Calculated properties

Task: estimate the HISS result for B1 lithium chloride (r2SCAN-optimized structure).
Answer: calculated least direct gap 8.53 eV
When it is measured, the band gap is 9.4 eV.

Task: estimate the B3LYP result for CsDyCdSe3 (Cmcm) (on the r2SCAN+rVV10 structure) (remark: 4f levels left out).
Answer: calculated least direct gap 3.45 eV
As measured, it has a band gap of 2.57 eV (single crystal, (010) face).

Task: estimate the SCAN result for chalcopyrite CuGaTe2 (I-42d).
Answer: calculated least direct gap 0.52 eV
When it is measured, the band gap is 1.23 eV (chalcopyrite).

Q: What does DD-r²SCANH with spin-orbit coupling give for alpha-germanium monoselenide (Pnma, orthorhombic) (cell and ions relaxed in r2SCAN+rVV10)?
A: The calculated least direct gap is 1.37 eV.
In experiments on GeSe (Pnma), the smallest direct gap is 1.21 eV (orthorhombic layered, 300 K, photoreflectance).

Q: What does HSE06 give for orthorhombic cesium lead tribromide (cell and ions relaxed in r2SCAN+rVV10)?
A: The calculated least direct gap is 2.64 eV.

Q: What does r²SCANh give for tetragonal HgIn₂Te₄ (I-42m, tetragonal) (cell and ions relaxed in r2SCAN+rVV10)?
A: The calculated least direct gap is 1.33 eV.
Experimentally, HgIn2Te4 (I-42m) has a band gap of 0.9 eV (defect stannite, single crystal, 300 K, direct, E perpendicular to c, electroreflectance).

Task: estimate the LC-ωPBE result for orthorhombic AgCs₂S₄V (Fddd, orthorhombic) (cell and ions relaxed in r2SCAN+rVV10).
Answer: calculated least direct gap 7.42 eV

Q: What does HSE06 with spin-orbit coupling give for Li3N (P6/mmm) (on the r2SCAN structure)?
A: The calculated least direct gap is 2.22 eV.